First-principles data

| formula | space group | case | theory | remark | result | experiment |
|---|---|---|---|---|---|---|
| Ba2O5Sc2 | P4/mmm | under 20 GPa | DFT (r2SCAN) | - | incompressibility 194 GPa | - |
| Cu5Mo | Cmmm | - | BEEF-vdW | - | volume 13.0 Å³/atom | - |
| AuBaFSe | P4/nmm | lattice parameters set to BaAgSeF values | DFT (PBEsol) | - | elastic stiffness constant C44 -67.48 GPa | - |
| Ca2TeCl2 | P-3m1 | - | rev-vdW-DF2 | doubtful | harmonic mean of the directional hole effective masses 0.607 mₑ | - |
| C26H12Br4FeO2S12 | C2/c | - | HSE06+D3(BJ) | - | highest spin moment of any atom 3.988 Bohr magnetons | - |
| Bi2WO6 | C2/m | -2% biaxial strain in the (100) plane | DFT (r2SCAN) | - | harmonic mean of the directional hole effective masses 1.940 mₑ; ΔE vs. the undeformed cell 9.999 meV per atom; mean in-plane stress σ∥ (positive = tensile) -5.656 GPa | - |
| Co3Ge2S2 | R-3m | - | AM05 | - | density of states N(E) averaged over approximately EF ± 0.2 eV 0.686 states/eV per atom; spin polarization near the Fermi level 3.10 %; highest spin moment of any atom 0.043 Bohr magnetons | - |
| NbNi7 | P-6m2 | - | mBEEF | doubtful: it includes the strain energy of another functional's geometry | formation energy -0.06 eV/atom | - |
| ordered Ga0.75Al0.25P0.25As0.75 | Pmm2 | uniaxially strained by -1.5% along [100] | SCAN | - | ΔE vs. the undeformed cell 2.000 meV per atom; uniaxial stress σ (positive in tension) -1.996 GPa | - |
| BaBiO6SbSr | F-43m | - | hybrid DFT (HSE06) | - | theoretical direct band gap 4.067 eV | - |
| CrNa3O8 | I-42m | - | SevenNet-0+D3(BJ) (machine-learned potential) | - | lowest optical phonon frequency at Γ (imaginary shown as negative) -64.09 cm^-1 | - |
| Co9CuTaW | R3m | - | EAM (force field) | - | volume 12.0 Å³/atom | - |
| wurtzite-stannite Cu2GeSe4Zn | - | +1.6% biaxial (100) strain at constant perpendicular cell length | hybrid DFT (HSE06) | - | theoretical direct band gap 0.863 eV | unstrained Cu2GeSe4Zn (I-4): band gap 1.38 eV (powder, diffuse reflectance) |
| AuIn4Pd | P4/mmm | - | PET-OMat-S (machine-learned potential) | - | formation energy -0.34 eV/atom | - |
| Ir5CoAl4 | P4/mmm | at 5 GPa | DFT (r2SCAN) | - | theoretical bandgap energy 0.00 eV | - |
| Bi2CuK4Rb | R-3m | - | hybrid DFT (HSE06) | - | crystal density 3.851 g/cc; average nearest-neighbor distance ⟨dNN⟩ 3.255 angstrom; lattice constant a 6.094 angstrom; c-axis lattice parameter 29.10 angstrom; first-shell ⟨d⟩ at the Bi site 2.577 angstrom | - |
| ordered Mg0.25Zn0.75Se | Cc | - | hybrid DFT (HSE06) | - | crystal density 4.645 g/cc; average nearest-neighbor distance ⟨dNN⟩ 2.478 angstrom; lattice constant a 8.148 angstrom; cell length b 14.13 angstrom; c-axis lattice parameter 7.806 angstrom; cell angle beta (conventional cell) 121.4 degrees | - |
| B19 IrW | - | - | PET-OMat-S (machine-learned potential) | - | formation energy -0.30 eV/atom | - |
| LaO3Y | R-3 | (11-20) in-plane biaxial strain of -1.5% | hybrid DFT (HSE06) | doubtful | harmonic mean of the directional hole effective masses 1.374 mₑ | - |
| As2CaIn2 | P63/mmc | - | hybrid DFT (HSE06) | - | theoretical bandgap energy 0.50 eV | - |
| RhSnTe | P21/c | under 1.5 GPa | DFT (PBEsol) | - | volume 21.7 Å³/atom | - |
| La2Rh4NiAs3 | P-4m2 | - | DFT (r2SCAN) | - | volume 18.1 Å³/atom | - |
| STi | P-6m2 | (11-20) in-plane biaxial strain of +2.4% | MVS | - | density of states N(E) averaged over approximately EF ± 0.2 eV 0.149 states/eV per atom | - |
| gamma-Cu3Sn | Fm-3m | - | HSE03 | - | density of states N(E) averaged over approximately EF ± 0.2 eV 0.177 states/eV per atom; average vF 14.76 10⁵ m/s | - |
| TaNb7 | Immm | - | PET-MAD-S 1.6 (machine-learned potential) | without LO-TO splitting | ω_max(Γ) 188 cm^-1 | - |
| Ag2CdSiSeTe3 | Cm | P1 order with 50% unlike pairs | PET-OMAD-S (machine-learned potential) | - | volume 29.2 Å³/atom | - |
| CdPb3Se4 | Amm2 | under 1 GPa | r2SCAN+rVV10 | - | theoretical direct band gap 0.911 eV | - |
| Mg2SnTe4 | I-42m | - | DD-PBE0 | - | theoretical direct band gap 2.077 eV | - |
| As2In4NP | P3m1 | - | GFN1-xTB (tight binding) | - | incompressibility 57 GPa | - |
| Lu2SeSn | R-3m | - | PET-OMat-S (machine-learned potential) | - | volume 25.8 Å³/atom | - |
| Ge8H26Al2N4 | P-1 | - | mBEEF | - | electron band mass 0.57 mₑ | - |
| Al6FeGe2 | P-62m | - | hybrid DFT (HSE06) | - | lowest optical phonon frequency at Γ (imaginary shown as negative) 89.62 cm^-1 | - |